| formula | space group | case | functional | remark | result | experiment |
|---|---|---|---|---|---|---|
| Ru | #225 | - | PBE | - | elastic constant C44 247.8 GPa; Poisson's ratio (Hill average) 0.249; longitudinal speed of sound in a polycrystal 6.780 km/s; transverse speed of sound in a polycrystal 3.920 km/s; elastic Debye temperature 541.2 K | Ru (hcp, P63/mmc): Poisson's ratio 0.25, longitudinal speed of sound 6530 m/s (293 K), transverse speed of sound 3.74 km/s; Ru (hexagonal, P63/mmc): Debye temperature 600 K (approximate) |
| Y₄Mn₉O₁₇ | #1 | - | PBE+U | - | largest spin moment on one atom 4.580 μB | - |
| Ba₂SnPbO₆ | #225 | -0.8% isotropic strain within the (110) plane | PBEsol | - | density 7.889 g/cm³; mean distance to the nearest neighbour 2.234 Å; shortest distance from O to its first shell of neighbours 2.039 Å; longest distance from O to its first shell of neighbours 2.144 Å; strain normal to the (110) plane 0.543 % | - |
| CoNiSi₄ | #227 | - | PBEsol | doubtful: it includes the strain energy of another functional's geometry | formation energy -0.55 eV/atom | - |
| WSi₂ | #191 | - | PBEsol | - | volume 13.8 Å³/atom | WSi2 (I4/mmm): volume 13.48 Å³/atom (diffraction) |
| AuSn2 | Fm-3m | - | revPBE | doubtful | mean Fermi velocity 9.264 10⁵ m/s | - |
| Ga2TaNbN4 | P-6m2 | - | PET-OMat-S (machine-learned potential) | - | bulk modulus 263 GPa | - |
| MoVS₂Te₂ | #156 | - | PBE+D3(BJ) | - | volume 20.4 Å³/atom | - |
| ordered Ga₀.₈Al₀.₂N | #119 | -0.75% isotropic strain within the (100) plane | PBE | - | computed smallest direct gap 1.975 eV | Ga0.8Al0.2N (alloy, P63mc): optical gap 3.88 eV (film, 298 K, n-type, on sapphire, transmission cut-off near 320 nm, optical transmission) |
| ZrTaB2 | P4/mmm | - | MACE-MPA-0 (machine-learned potential) | - | volume 13.4 Å³/atom | - |
| dolomite-type SrB₂SnO₆ | - | - | PBE | without LO-TO splitting | highest zone-center phonon frequency 1194 cm-1 | - |
| 4H-SiC | #186 | +3% (0001) biaxial strain, out-of-plane dimension fixed | PBE | - | static dielectric constant 10.9 | unstrained SiC (4H, P63mc): static permittivity 9.66 (300 K) |
| marcasite-type RuSb₂ | - | +1.2% isotropic strain within the (001) plane | PET-MAD-S 1.6+D3(BJ) (machine-learned potential) | - | energy relative to the unstrained cell 6.346 meV/atom; mean in-plane stress, positive in tension 3.901 GPa | - |
| BaGd | Pm-3m | +1% biaxial strain in the (001) plane | SevenNet-0 (machine-learned potential) | - | volume 45.0 Å³/atom | - |
| L10 NiFe | - | -0.5% isotropic strain within the (001) plane | CHGNet 0.3.0 (machine-learned potential) | - | lowest optical phonon at the zone centre (negative if imaginary) 131.2 cm⁻¹ | - |
| TiO2 | P3121 | - | PBE | - | static dielectric constant 8.5 | TiO2 (rutile, P42/mnm): static permittivity 173 (single crystal, along the principal crystal axis) |
| In3GaSe4 | P3m1 | - | LDA | doubtful: the gap is so narrow that the bands may be inverted | hole mass (harmonic mean over directions) 0.088 m_e | - |
| Ti₂V₂CN | #12 | +1% isotropic strain within the (001) plane | LDA | - | density of states within about 0.4 eV of the Fermi level 0.664 states/eV per atom | - |
| Sr2ZrTiO6 | I4/m | - | MS2 | doubtful: it includes the strain energy of another functional's geometry | energy relative to the Pmm2 structure -37.50 meV/atom | - |
| Ni | #225 | - | PBEsol | doubtful | elastic constant C11 313.4 GPa; elastic constant C12 184.7 GPa; Poisson's ratio (Hill average) 0.299; longitudinal speed of sound in a polycrystal 6.264 km/s | C11 250 GPa (298 K), C12 152 GPa (single crystal, 293 K, adiabatic), Poisson's ratio 0.31 (fcc, 298 K), longitudinal speed of sound 5630 m/s (from measured elastic properties) |
| YSnPBr | #160 | in the LuSnPBr lattice | r²SCAN+rVV10 | - | density of states within about 0.2 eV of the Fermi level 0.917 states/eV per atom; mean Fermi velocity 1.951 10⁵ m/s | - |
| CoNiIn₂ | #123 | - | PBEsol | without LO-TO splitting | highest zone-center phonon frequency 197 cm-1 | - |
| La₂ScFeO₆ | #148 | - | PBEsol+U | - | hole mass (harmonic mean over directions) 1.065 m_e; largest spin moment on one atom 4.152 μB | - |
| ordered Hg₀.₈Mg₀.₂Se₀.₂Te₀.₈ | #82 | uniaxially strained by +1.5% along [110], zero transverse strain | LDA | - | energy relative to the unstrained cell 1.420 meV/atom; uniaxial stress, positive in tension 0.934 GPa | - |